DFT results

Y₂AsPO₈ (I-4m2) was studied in PET-OMAD-S (machine-learned potential), where its volume equals 13 Å³/atom. Within MEAM (force field), rock salt titanium carbide (-0.8% biaxial strain in the (110) plane) (remark: without LO-TO splitting) is found to have a highest zone-center phonon frequency of 704 cm-1. Within r2SCAN, AgSn3 (P-6m2) is found to have a density of states within about 0.2 eV of the Fermi level of 0.436 states/eV per atom, a Drude plasma energy (mean over directions) of 8.041 eV, a Drude plasma energy (in the basal plane) of 8.636 eV, a Drude plasma energy (along c) of 6.694 eV, a resistivity times mean free path, ρλ (mean over directions) of 9.360 10⁻¹⁶ Ω m² and a resistivity times mean free path, ρλ (in the basal plane) of 8.492 10⁻¹⁶ Ω m². Within r2SCAN, niobium vanadium silicide (NbVSi) (P3m1) is found to have a volume of 16 Å³/atom. GaB₂N₂P (P3m1) was studied in PBEsol, where its bulk modulus equals 200 GPa. Within PET-OMAD-S (machine-learned potential), InN (indium nitride) (+4.5% biaxial strain in the (0001) plane) is found to have a volume of 16 Å³/atom. Experimentally, unstrained InN (P63mc) has a volume of 15.39 Å³/atom (diffraction). W (Im-3m) was studied in PBEsol, where its highest zone-centre vibration of the computed cell equals 181.0 cm⁻¹, its Poisson's ratio (Hill average) equals 0.293, its longitudinal speed of sound in a polycrystal equals 5.246 km/s, its transverse speed of sound in a polycrystal equals 2.840 km/s and its elastic Debye temperature equals 376.6 K. Measurements on it find a Poisson's ratio of 0.27 (polycrystal, 298 K), a longitudinal speed of sound of 5410 m/s (polycrystal, drawn), a transverse speed of sound of 2870 m/s (bcc) and a Debye temperature of 315 K (calorimetric, fit at T near theta/2). Within PBE0@PBE, YSeH (P-6m2) (+2.4% uniaxial strain along [11-20], other dimensions held) is found to have a calculated smallest direct gap of 3.311 eV. scandium aluminum nitride (ScAl₂N₃) (I-4m2) (-1.5% uniaxial strain along [110]) was studied in PBEsol on HSE06 bands + SOC, where its electron mobility at 300 K (mean over directions) equals 441.3 cm²/(V s), its electron mobility at 300 K (along the stress) equals 453.4 cm²/(V s), its electron mobility at 300 K (across the stress, on average) equals 435.2 cm²/(V s), its hole mobility at 300 K (mean over directions) equals 30.13 cm²/(V s), its hole mobility at 300 K (along the stress) equals 24.66 cm²/(V s) and its hole mobility at 300 K (across the stress, on average) equals 32.87 cm²/(V s). ordered Sc₀.₅Ga₀.₅N (R-3m) was studied in PBEsol, where its formation energy equals -1.1 eV/atom. rock salt tantalum carbide (at 2 GPa) was studied in PET-OMAD-S (machine-learned potential) (remark: without LO-TO splitting), where its highest zone-center phonon frequency equals 570 cm-1. Within r2SCAN, YNi₂B₂C (yttrium nickel borocarbide) (I4/mmm) (-3% biaxial strain in the (001) plane) is found to have a resistivity times mean free path, ρλ (along c) of 8.804 10⁻¹⁶ Ω m², an energy relative to the unstrained cell of 21.81 meV/atom and a mean in-plane stress, positive in tension of -12.16 GPa. matlockite-type PbFBr (on the lattice of BaFBr) was studied in PBE, where its calculated smallest direct gap equals 2.330 eV. Within r2SCAN, Be (beryllium) (P6₃/mmc) (-2.4% uniaxial strain along [0001]) (remark: doubtful) is found to have an energy relative to the unstrained cell of 5.938 meV/atom. Within PBEsol, löllingite (iron diarsenide) (at 10 GPa) is found to have a lowest optical phonon at the zone centre (negative if imaginary) of 134.0 cm⁻¹, a mean lattice thermal conductivity at 300 K of 52.79 W/(m K) and a mean lattice thermal conductivity at 300 K with a single isotope of each element of 53.15 W/(m K). indium gallium aluminum nitride (InGaAlN₃) (P3m1) was studied in GW (G0W0 from PBE), where its calculated smallest direct gap equals 1.677 eV.